At the hybrid DFT (HSE06) level, Hf2CuLiSe5 (space group Cmcm, #63) shows a calculated bandgap of 1.19 eV.
At the DFT (PBEsol) level, the (110) surface of Fe2CoNi2 (space group I4mm) (5.2 Å film) shows a calculated bandgap of 0.00 eV.
Experimentally, bulk GeBi2Te4 (R-3m) has a band gap of 0.2 eV (0 K). At the HSE03 level, an isolated sheet of GeBi2Te4 (space group R-3m, #166) (1 layer) shows a calculated bandgap of 1.27 eV.
Experimentally, bulk Hf2Ga (C16 (Al2Cu type), I4/mcm) has a band gap of 0 eV (a metal, no gap). According to DFT (PBEsol), the (101) surface of Hf2Ga (space group I4/mcm) (4.2 Å film) has a calculated bandgap of 0.00 eV.
At the RPBE+D3(BJ) level, an isolated sheet of ZnCl2 (space group R-3m, #166) (2 layers) shows a calculated bandgap of 4.54 eV.
As measured, BiNaS2 (alloy, Fm-3m) has a band gap of 1.4 eV (nanostructure, optical absorption). According to HSE06@PBE, a (11-20)-oriented BiNaS2 surface (space group R-3m, #166) (8.0 Å film) has a calculated bandgap of 2.50 eV.
According to DFT (r2SCAN), the (110) surface of beta1-NiZn (space group P4/mmm) (3.8 Å film) has a calculated bandgap of 0.00 eV.
According to HSEsol, Th2SeS5 (space group Pm, #6) has a calculated bandgap of 2.56 eV.
According to HSE06@PBE, Na3OCl (space group Pm-3m) has a calculated bandgap of 3.67 eV.
When SnO2 (P42/mnm) is measured, the band gap is 3.5 eV (n-type electrode). According to hybrid DFT (HSE06), a (0001)-oriented SnO2 surface (space group P3_221, #154) (10.4 Å film) has a calculated bandgap of 3.32 eV.
At the DFT (PBEsol) level, FeW2B2 (space group Immm, #71) shows a calculated bandgap of 0.00 eV.
According to DFT (LDA), the (100) surface of RuNi (space group C2/m) (16.7 Å film) has a calculated bandgap of 0.00 eV.
As measured, bulk TiSi (Pnma) has a band gap of 0 eV (metallic, no gap). According to SCAN, a (010)-oriented TiSi surface (space group Cmmm, #65) (10.3 Å film) has a calculated bandgap of 0.00 eV.
According to DFT (PBEsol), a (11-20)-oriented CSi3 surface (space group R3m, #160) (6.6 Å film) has a calculated bandgap of 0.00 eV.
At the hybrid DFT (HSE06) level, a (11-20)-oriented AlScN2 surface (space group P3m1, #156) (6.7 Å film) shows a calculated bandgap of 3.25 eV.
Experimentally, bulk TaSe2 (P63/mmc) has a band gap of 0 eV (a metal, no gap). At the r2SCAN+D3(BJ)-ATM+SOC level, an isolated sheet of TaSe2 (space group P6_3/mmc, #194) (1 layer) shows a calculated bandgap of 0.00 eV.